crystal & symmetry & case & expt. & method & result \\
\hline
wurtz-stannite Cu2ZnSiS4 & - & +4.5% axial strain along [010] at fixed cross-section & unstrained Cu2ZnSiS4 (wurtz-stannite, Pmn21): smallest direct gap 3.48 eV (single crystal, E parallel to c, extrapolated to 0 K, piezoreflectance) & HSE06 hybrid DFT & calculated Eg (direct) 2.603 eV \\
YSiTe3 & P-31m & - & - & r²SCAN+rVV10 & calculated Eg (direct) 1.316 eV \\
RbCuC2 & P4_2/mmc & - & - & HSE06 hybrid DFT & calculated Eg (direct) 3.280 eV; modulus of rigidity (Hill average) 13.03 GPa; Hill-averaged Young's modulus 33.83 GPa; elastic tensor component C11 152.6 GPa; elastic tensor component C12 3.46 GPa; elastic tensor component C13 6.67 GPa \\
Cd3ZnS4 & C2/m & - & - & DFT (PBEsol) & calculated Eg (direct) 0.423 eV \\
C10F8N2 & P2_1/c & - & - & DD-r²SCANH & calculated Eg (direct) 6.044 eV \\
Cs3ReO4 & Imm2 & - & - & AM05 & calculated Eg (direct) 1.796 eV \\
CaK2I4 & C2/m & lattice parameters set to CaTl2I4 values & - & EV93 & calculated Eg (direct) 3.965 eV \\
Pb4SnSe2Te3 & R-3m & - & - & HSE06 hybrid DFT & calculated Eg (direct) 0.755 eV \\
LiSbO2 & P4/nmm & - & - & DFT-LDA & calculated Eg (direct) 0.976 eV \\
BaTi2O5 & Pnma & +1.5% biaxial strain in the (100) plane & - & GW (G0W0 from r²SCAN) & calculated Eg (direct) 5.012 eV \\
Ga5P2As2Sb & C2 & - & - & TASK & calculated Eg (direct) 1.848 eV \\
Pb2AlTaO6 & Fm-3m & - & - & WC & calculated Eg (direct) 2.580 eV \\
Ti2Zr2S7Se & P3m1 & - & - & HSE03 & calculated Eg (direct) 0.609 eV; median optical transition energy 3.474 eV \\
Pb2Lu2O5 & P4/mmm & lattice parameters set to Ba2Lu2O5 values & - & HISS+SOC & calculated Eg (direct) 1.397 eV; directional harmonic mean hole mass ⟨1/mh*⟩⁻¹ 0.759 mₑ; elastic tensor component C11 79.53 GPa; elastic tensor component C12 187.2 GPa; elastic tensor component C13 51.68 GPa; elastic tensor component C33 123.0 GPa \\
C11H12FIN4O3 & P1 & - & - & optB86b-vdW & calculated Eg (direct) 3.019 eV \\
Li4H16Sb3PC4O12 & P1 & on the lattice of Li4H16As3PC4O12 & - & HISS & calculated Eg (direct) 6.159 eV \\
kawazulite (Bi2Te2Se) & - & -0.75% uniaxial deformation along [1-100] & unstrained Bi2Te2Se (R-3m): band gap 0.29 eV (maximum of Bi2Te3-Bi2Se3 alloy series, near this composition) & DD-r²SCANH & calculated Eg (direct) 0.678 eV \\
CsMg2Cd2As3 & Pmmm & lattice parameters set to CsMg2Zn2As3 values & - & TASK & calculated Eg (direct) 1.455 eV \\
ScInTe3 & Cmc21 & -4.5% uniaxial strain along [100], other dimensions held & - & M08-HX & calculated Eg (direct) 3.587 eV \\
SnCl2F & I4/mmm & - & - & MS-PBEl & calculated Eg (direct) 2.399 eV \\
CaSn2S3 & I4/mmm & - & - & HSEsol & calculated Eg (direct) 0.547 eV; directional harmonic mean hole mass ⟨1/mh*⟩⁻¹ 0.099 mₑ \\
C18H10Cl2 & P-1 & under an applied pressure of 3 GPa & - & HISS & calculated Eg (direct) 1.710 eV; directional harmonic mean hole mass ⟨1/mh*⟩⁻¹ 1.954 mₑ \\
C2H6S2 & P212121 & - & - & HSE06+D3(BJ) & calculated Eg (direct) 5.374 eV; directional harmonic mean hole mass ⟨1/mh*⟩⁻¹ 3.441 mₑ \\
Au2Al2SeS3 & C2 & lattice parameters set to Ag2Al2SeS3 values & - & HSE06 hybrid DFT & calculated Eg (direct) 3.091 eV; directional harmonic mean hole mass ⟨1/mh*⟩⁻¹ 0.646 mₑ \\
C4H12Sn & Pnma & - & - & HISS & calculated Eg (direct) 6.853 eV; directional harmonic mean hole mass ⟨1/mh*⟩⁻¹ 5.385 mₑ \\
chalcopyrite MgSiP2 & - & - & band gap 2.34 eV (chalcopyrite, UV-vis-NIR transmittance) & B1WC & calculated Eg (direct) 2.047 eV \\
C18H10Cl2O2Se2 & P2_1/c & - & - & mTASK & calculated Eg (direct) 1.679 eV \\
ZnS & P63mc & - & ZnS (zincblende, F-43m): band gap 3.66 eV (300 K, direct) & mBJ & calculated Eg (direct) 3.765 eV \\
Cu3AgNb4O12 & P1 & under an applied pressure of 7.5 GPa & - & HSE06 hybrid DFT & calculated Eg (direct) 2.099 eV \\
Li2MgZnN2 & R3m & - & - & HSE06 hybrid DFT & calculated Eg (direct) 2.639 eV; directional harmonic mean hole mass ⟨1/mh*⟩⁻¹ 0.500 mₑ \\
PbCd4Se5 & Imm2 & -4.5% axial strain along [001] at fixed cross-section & - & HSE12 & calculated Eg (direct) 2.539 eV \\
Se2S & P21 & - & - & HSE06+D3 & calculated Eg (direct) 2.630 eV; directional harmonic mean hole mass ⟨1/mh*⟩⁻¹ 1.172 mₑ \\